First-principles data

[derived from a Pourbaix diagram (r2SCAN, with tabulated energies of ions and oxides)] PbMo6Se8 Chevrel phase: largest driving force per Mo atom to decompose in water at pH 0 from −0.2 to 0.2 V = 0.65 eV
[GGA-PBE] UIr2As2 (space group P4/nmm): volume = 18.1 Å³ per atom
[r²SCAN] Sr2AgZn2P3 (space group P-3m1): net magnetic moment = 0.00 μB per atom
[r²SCAN] Rb2Pb2Te3 (space group I2_13): net magnetic moment = 0.00 μB per atom
[r²SCAN] CdI2-type MnI2: net magnetic moment = 0.00 μB per atom
[r²SCAN] ScCoSn (space group P4_2/mmc): formation energy = -0.21 eV per atom
[r2SCAN+rVV10] Ba3Gd2Th5As10 (space group R-3m) (remark: the magnetic order is undecided): net magnetic moment = 0.71 μB per atom
[HSEsol] KNaCdTe2 (space group P-4m2): formation energy = -0.85 eV per atom